Q: What does HSE06 give for BeCdZn2S4 [No. 8]?
A: The formation energy is -0.9 eV per atom.

Q: What does r²SCAN give for Li2ZnSiSe2Te2 [No. 5]?
A: The formation energy is -0.8 eV per atom.

Q: What does vdW-DF-cx give for Al2Ga3N3As2 [No. 5] (remark: doubtful: it includes the strain energy of another functional's geometry)?
A: The formation energy is -0.6 eV per atom.

Task: estimate the MS0 result for Pd2Au4In5Sn3 [No. 1] (remark: doubtful: it includes the strain energy of another functional's geometry).
Answer: formation energy -0.3 eV per atom

Q: What does r2SCAN+D3(BJ)-ATM give for Cu3GaAl2Se6 [No. 5]?
A: The formation energy is -0.7 eV per atom.

Q: What does GGA-PBEsol give for SrSm2Al2O7 [No. 139]?
A: The formation energy is -3.2 eV per atom.

Q: What does GGA-PBEsol give for ordered Al2Sn0.5Si0.5Se [No. 82]?
A: The formation energy is -0.2 eV per atom.

Task: estimate the r²SCAN result for ordered Sn0.5Ge0.5TeS [No. 5].
Answer: formation energy -0.2 eV per atom

Task: estimate the HSE06+D3(BJ) result for Nb2WSe4S2 [No. 8] (remark: doubtful: it includes the strain energy of another functional's geometry).
Answer: formation energy -0.9 eV per atom

Task: estimate the MACE-MPA-0 (machine-learned potential) result for ordered Ba1.5Ca0.5ZnNSb [No. 6].
Answer: formation energy -0.7 eV per atom

Task: estimate the r²SCAN result for W4C3 [No. 166].
Answer: formation energy 0.2 eV per atom

Task: estimate the BEEF-vdW result for ordered Hf0.5Zr0.5Se2I2 [No. 1].
Answer: formation energy -1.0 eV per atom

Task: estimate the LDA result for ordered Zr0.5Ti0.5N [No. 164] (remark: doubtful: it includes the strain energy of another functional's geometry).
Answer: formation energy -2.2 eV per atom

Task: estimate the PET-OMat-S (machine-learned potential) result for Cu3Au-type MgPt3.
Answer: formation energy -0.6 eV per atom
Experimentally, it has a formation enthalpy of -178 kJ/mol (powder, 298 K, solution calorimetry in tin).

Task: estimate the WC result for Ba2H3I [No. 164] (remark: doubtful: it includes the strain energy of another functional's geometry).
Answer: formation energy -1.0 eV per atom

Q: What does RPA@r2SCAN give for CrMoC [No. 46]?
A: The formation energy is 0.2 eV per atom.

Task: estimate the LDA result for K2NiCl5 [No. 107].
Answer: formation energy -1.4 eV per atom

Q: What does SevenNet-l3i5 (machine-learned potential) give for Mg2GeO4 [R-3]?
A: The formation energy is -2.3 eV per atom.

Task: estimate the r²SCAN result for ordered CaMg0.25Zn0.75 [No. 139].
Answer: formation energy -0.2 eV per atom

Task: estimate the GGA-PBEsol result for Mg2Ti4CN [No. 164].
Answer: formation energy -0.8 eV per atom

Task: estimate the BEEF-vdW result for ordered Hf0.2Zr0.2Ti0.6N [No. 107] (remark: doubtful: it includes the strain energy of another functional's geometry).
Answer: formation energy -1.6 eV per atom

Q: What does PET-OMat-S (machine-learned potential) give for InBiSb [No. 194]?
A: The formation energy is 0.1 eV per atom.

Task: estimate the PET-OMat-S (machine-learned potential) result for Pt2Cu [No. 139].
Answer: formation energy -0.1 eV per atom

Q: What does TM give for disilver selenide [No. 62] (remark: doubtful: it includes the strain energy of another functional's geometry)?
A: The formation energy is 0.0 eV per atom.
Experimentally, Ag2Se (P212121) has a formation enthalpy of -38 kJ/mol (298 K).

Q: What does OFR2 give for K3Rb2AuO2Te [No. 115]?
A: The formation energy is -1.1 eV per atom.

Task: estimate the GGA-PBEsol result for Rh2BiPS2 [P21].
Answer: formation energy -0.5 eV per atom

Q: What does rev-vdW-DF2 give for Sc2BiSbSe6 [Cm] (remark: doubtful: it includes the strain energy of another functional's geometry)?
A: The formation energy is -1.0 eV per atom.

Q: What does LDA give for Mn2CoB2 [Cmmm] (remark: doubtful: it includes the strain energy of another functional's geometry)?
A: The formation energy is -0.3 eV per atom.

Q: What does PET-OMat-S (machine-learned potential) give for ordered MgYRh2Sn0.5Si1.5 [No. 8]?
A: The formation energy is -0.8 eV per atom.

Q: What does PET-OMat-S (machine-learned potential) give for FeCoGaSi [No. 216]?
A: The formation energy is -0.3 eV per atom.

Task: estimate the HSE06 result for La3Al4Ge2 [No. 12] (remark: doubtful: it includes the strain energy of another functional's geometry).
Answer: formation energy -0.7 eV per atom

Task: estimate the r²SCAN result for HfNbMnCo [F-43m].
Answer: formation energy -0.1 eV per atom